First-principles data

When NdCo9Si2 [I4_1/amd, #141] is calculated with DFT (r2SCAN), the elongation of the Wulff shape is 1.062, the flatness of the equilibrium crystal habit is 1, the area-weighted mean surface energy from the Wulff construction is 2.06 J m-2, the energy of formation of a 5 nm nanocrystal is 0.007 eV/atom and the Wulff shape sphericity Ψ is 0.98.
We ran the study of a defect (r2SCAN, against HSE06's band edges) on the point defect $\mathrm{Fe_{In}}$ in InAlN$_2$ [Pna2$_1$, no. 33] and found that its defect formation energy at mid-gap under the most favorable growth conditions is 0.75 eV and its ΔH$_f$ of the defect at E$_F$ = E$_{VBM}$ + E$_g$/2 on its energetically preferred site, in its most favorable growth limit is 0.75 eV.
We ran RPBE on the (1 1 0) face of Zr$_5$Te$_4$ [I4/m, no. 87] and found that its hydrogen adsorption energy calculated with the RPBE functional is -0.52 eV, its nitrogen adsorption energy calculated with the RPBE functional is -2.19 eV and its RPBE adsorption energy difference E$_{ads}$(H) − E$_{ads}$(N) is 1.67 eV.
We ran DFT (r2SCAN) on the (3 1 $\bar{2}$) face of Pd$_6$CuTe [C2/m, no. 12] and found that its electron work function is 4.92 eV.
When Ta$_7$Cr [R$\bar{3}$m, no. 166] is calculated with r2SCAN, at 300 K with vibrations, the equilibrium volume at 300 K (r2SCAN + phonons) is 17.63 Å^3/atom.
We ran DFT (r2SCAN) on Li2NiSi [F-43m] and found that its compression modulus is 90 GPa.
We ran RPA, on RPBE's structures on the (1 3 0) face of V$_3$CAs [Cmcm, no. 63] (sites: 1) and found that its RPA adsorption energy of H is -0.69 eV.
We ran BEEF-vdW, on RPBE's structures on the (100) surface of Cu3Al [Pmmn] (slab: large) and found that its ΔE$_{ads}$ of S* (DFT, BEEF-vdW) is -1.32 eV.
When Ag$_2$ZnGeTe$_4$ [I$\bar{4}$, no. 82] is calculated with r2SCAN+rVV10, the mass per unit volume is 5.99 g/cm³, the energy relative to competing phases is -1 meV atom⁻¹ and the atomization energy per atom is 2.94 eV/atom.
We ran DFT (r2SCAN) on WGe$_2$ [P6$_2$22, no. 180] and found that its atomic volume is 15.1 Å^3/atom.
We ran DFT (r2SCAN) on FeCo3Ni3 [P63/m] and found that its atomic volume is 10.7 Å^3/atom.
When Ag$_2$CuPSe$_4$ [I$\bar{4}$, no. 82] is calculated with DFT (r2SCAN), the E$_f$ is -0.17 eV/atom.
When La$_{11}$YIn$_{20}$O$_{48}$ [F222, no. 22] is calculated with hybrid DFT (HSE06), the atomic volume is 14.8 Å^3/atom.
When TiV$_3$N$_4$ [Pm$\bar{3}$m, no. 221] is calculated with DFT (r2SCAN), the compression modulus is 281 GPa.
When Fe$_2$Al$_3$ [I4/mmm, no. 139] is calculated with DFT (r2SCAN), the mass per unit volume is 5.15 g/cm³, the energy relative to competing phases is 56 meV atom⁻¹, the atomization energy per atom is 4.22 eV/atom and the DOS at the Fermi level is 0.54 per eV per atom.
We ran DFT (r2SCAN) on Y$_2$Ni$_5$Cu$_5$ [Pmmm, no. 47] and found that its magnetic moment is 0.00 μB/atom.
Experiment gives LaP (Fm-3m) a formation enthalpy of -72.2 kcal/mol (NaCl type). We ran r2SCAN+rVV10 on rock-salt LaP [Fm$\bar{3}$m, no. 225] and found that its E$_f$ is -1.82 eV/atom.
When TmPtGa [Pnma, no. 62] is calculated with DFT (r2SCAN), the atomic volume is 18.7 Å^3/atom.
We ran DFT (r2SCAN) on Mn$_2$RuGe [F$\bar{4}$3m, no. 216] and found that its surface energy for the energetically favored orientation and termination is 1.36 J m-2 and its work function Φ for the most stable facet and termination is 4.45 eV.
When the (0 1 0) face of Hf$_3$ZnO [Cmcm, no. 63] is calculated with r2SCAN+rVV10, the electron work function is 3.69 eV.
We ran r2SCAN+U on Sr$_{16}$Sc$_7$GaW$_8$O$_{48}$ [P$\bar{1}$, no. 2] (remark: the magnetic order is undecided) and found that its largest local moment is 0.43 μB, its magnetization is 0.09 T and its energy of the lowest non-ferromagnetic order relative to the ferromagnetic state is 0.0 meV per magnetic atom.
When Ag3Sb (Pmmn) is measured, the formation enthalpy is 1.13 kJ/mol (powder, EMF of galvanic cells). When Ag$_3$Sb [Pmmn, no. 59] is calculated with DFT (r2SCAN), the E$_f$ is 0.04 eV/atom.
We ran DFT (r2SCAN) on ScPt$_{12}$ [R$\bar{3}$, no. 148] (NM calculation) and found that its calculated band gap E$_g$ is 0.00 eV.
We ran DFT (r2SCAN) on Cu2HgSnTe2Se2 [Fmm2] and found that its E$_f$ is -0.25 eV/atom.
We ran EOM-CCSD on PbFCl-type BaIF and found that its F-centre mean absorption energy ⟨E$_{abs}$⟩ (EOM-CCSD) is 2.72 eV, its F-centre transition energy (lowest band component, EOM-CCSD) is 2.66 eV and its splitting of the F-center band components at the EOM-CCSD level is 0.16 eV.
When LaScSe$_3$ [Pnma, no. 62] is calculated with hybrid DFT (HSE06), the calculated smallest direct gap is 0.72 eV, the mass per unit volume is 5.62 g/cm³ and the energy relative to competing phases is 31 meV atom⁻¹.
When the point defect $\mathrm{Cl_{i}}$ in Ti$_5$TaC$_3$ [C2/m, no. 12] is calculated with DFT (r2SCAN), the binding energy for single-Cl insertion is -0.38 eV, the relaxation volume of one Cl interstitial is 9.5 Å^3 and the Cl-induced change in net cell magnetic moment (one atom added) is 0.00 μB.
We ran DD-r2SCANH on Ca$_3$Si$_8$P$_{14}$ [P2$_1$/c, no. 14] and found that its calculated band gap E$_g$ is 1.60 eV.
When Sr2RhC2 [P-3m1] is calculated with DFT (r2SCAN) (remark: the magnetic order is undecided), the largest local moment is 0.01 μB, the magnetization is 0.02 T and the abs(P(E$_F$)) is 18 %.
We ran hybrid DFT (HSE06) on NaGaSi$_2$O$_6$ [C2/c, no. 15] and found that its calculated band gap E$_g$ is 6.50 eV.
When Ag$_2$CO$_3$ [P2$_1$/m, no. 11] is calculated with DFT (r2SCAN), the compression modulus is 65 GPa.
When CaCN$_2$ [R$\bar{3}$m, no. 166] is calculated with hybrid DFT (HSE06), the calculated smallest direct gap is 5.64 eV.